With SOGGA, we obtain for trigonal CuZnO₂ (No. 156) a density of states within about 0.2 eV of the Fermi energy of 0.679 states/eV per atom and a ⟨v_F⟩ of 2.160 10⁵ m/s.
With r2SCAN, we obtain for tetragonal Re₈Ge (No. 139) a crystal density of 19.43 g/cm^3, an avg. NN distance r_NN of 2.648 Å, a unit cell dimension a of 8.256 Å, a c of 3.917 Å and an avg. NN distance at the Re site (12 neighbors) of 2.751 Å.
Calculations on TaMo6Cr (Cmmm) with SevenNet-0 (machine-learned potential) yield a VRH shear modulus G of 35.67 GPa, an E_VRH of 101.8 GPa, a Poisson's ratio from the Hill-averaged bulk and shear moduli of 0.427, a polycrystalline longitudinal elastic wave velocity v_l of 5.129 km/s, an aggregate shear-wave velocity V_S of 1.832 km/s and an elastic Debye temperature θ_D of 247.0 K.
Calculations on VNb5Sn2 (P-4m2) (-0.8% biaxial strain in the (100) plane) with r2SCAN yield a c of 5.224 Å and a crystal density of 8.643 g/cm^3.
With PBEsol, we obtain for orthorhombic ordered Sc₂Se₀.₅Te₂.₅ (No. 44) a computed band gap E_g of 0.0 eV.
With HISS, we obtain for Sr2ZrHfO6 (Fm-3m) (on the lattice of Sr2ZrTiO6) a computed smallest direct gap of 6.121 eV.
Calculations on rhombohedral Cd₇STe₆ (No. 160) with PET-OMAD-S (machine-learned potential) yield a ΔE_f of -0.4 eV per atom.
Calculations on CrPd5Te (P4/mmm) with HSE06 yield a highest spin magnetic moment among all atomic sites of 3.817 μB.
With MACE-MPA-0 (machine-learned potential), we obtain for tetragonal La₂Pd₄P₃ (No. 119) a mean atomic volume of 19 Å^3/atom.
Calculations on Fe2Pd3Pt3 (Fmmm) with HSE06 yield a mean atomic volume of 15 Å^3/atom.
With PET-OMat-S (machine-learned potential), we obtain for rhombohedral V₂CrGaO₆ (No. 146) a VRH shear modulus G of 77.23 GPa, an E_VRH of 204.7 GPa, a single-crystal elastic constant C11 of 314.4 GPa, a single-crystal elastic constant C12 of 161.9 GPa, a single-crystal elastic constant C13 of 134.0 GPa and a single-crystal elastic constant C33 of 279.2 GPa.
With r2SCAN, we obtain for Pt3IrGe4 (C2/m) a density of states within about 0.2 eV of the Fermi energy of 0.311 states/eV per atom.
Calculations on monoclinic Ti₃N₂O (No. 12) with PBEsol yield an elastic Debye temperature θ_D of 834.9 K.
With r2SCAN, we obtain for orthorhombic LaCu₄In (No. 65) a computed band gap E_g of 0.0 eV.
With optB88-vdW, we obtain for CH4P2O (P-421m) (at 3 GPa) a directionally averaged hole effective mass (harmonic mean) of 1.067 m_0.
Calculations on orthorhombic Mg₅Pd₃ (No. 65) with BEEF-vdW yield a density of states within about 0.2 eV of the Fermi energy of 0.371 states/eV per atom.
Calculations on tetragonal Ta₂Co₃Al₃ (No. 99) with MACE-MPA-0 (machine-learned potential) (remark: without LO-TO splitting) yield an ω_max(Γ) of 346 cm-1.
Calculations on rhombohedral CoAu₂AgIn₂ (No. 160) with PBEsol (remark: doubtful: it relaxed to a cell whose proportions differ from the given one's by over 8%) yield a ΔE_f of 0.2 eV per atom.
Calculations on trigonal NbSn₂SSe₅ (No. 156) (under an applied pressure of 1.5 GPa) with HSE06+D3(BJ) yield a density of states within about 0.2 eV of the Fermi energy of 0.198 states/eV per atom.
With r2SCAN, we obtain for rhombohedral Mg₇CuO₈ (No. 166) (under an applied pressure of 5 GPa) a density of states within about 0.4 eV of the Fermi energy of 0.161 states/eV per atom, a DOS spin polarization near E_F of -99.98 % and a highest spin magnetic moment among all atomic sites of 0.648 μB.
Calculations on MgHf4Co5 (P4/mmm) with MACE-MPA-0 (machine-learned potential) yield a VRH shear modulus G of 57.33 GPa, an E_VRH of 148.9 GPa, a single-crystal elastic constant C11 of 203.7 GPa, a single-crystal elastic constant C12 of 88.04 GPa, a single-crystal elastic constant C13 of 83.41 GPa and a single-crystal elastic constant C33 of 195.4 GPa.
Calculations on BeZnSeTe (Pmm2) (-2% biaxial strain in the (010) plane) with PBEsol yield a lowest Γ-point phonon frequency excluding acoustic modes (imaginary reported as negative) of 79.49 cm-1.
With r2SCAN, we obtain for hexagonal SrLiSn (No. 187) (remark: doubtful) a ⟨v_F⟩ of 7.588 10⁵ m/s.
Calculations on trigonal ordered Ta₀.₅Nb₀.₅As (No. 156) with r2SCAN yield a mean atomic volume of 19 Å^3/atom.
Calculations on monoclinic V₃Si₅Ge (No. 5) with r2SCAN yield an avg. NN distance at the V site (10 neighbors) of 2.587 Å.
With rVV10, we obtain for triclinic C₆H₁₂Te₂ (No. 2) an average electron effective mass of 2.42 m_0.
With PBEsol, we obtain for rocksalt InN (-0.8% (001) biaxial strain) an elastic strain energy of 1.683 meV per atom and an average in-plane stress (tensile positive) of -2.543 GPa.
With PBEsol, we obtain for rhombohedral Ba₂SrIn₃Ge₃H₃ (No. 146) (using the Ba₂SrIn₃Sn₃H₃ cell parameters) a median energy of optical excitations of 1.943 eV.
With PBEsol, we obtain for rhombohedral Zr₂RuCo (No. 166) (remark: not the ground state) a mean atomic volume of 16 Å^3/atom.
Calculations on rhombohedral Sb₂Te₃ (No. 167) with SevenNet-l3i5 (machine-learned potential) yield a mean atomic volume of 38 Å^3/atom. When Sb2Te3 (R-3m) is measured, the volume is 31.24 Å³/atom (diffraction).
With LDA, we obtain for monoclinic Pb₂Si₃O₈ (No. 12) a computed smallest direct gap of 3.338 eV.
Calculations on rhombohedral PAt₃ (No. 148) with r2SCAN+D3(BJ) yield a lowest Γ-point phonon frequency excluding acoustic modes (imaginary reported as negative) of 23.83 cm-1.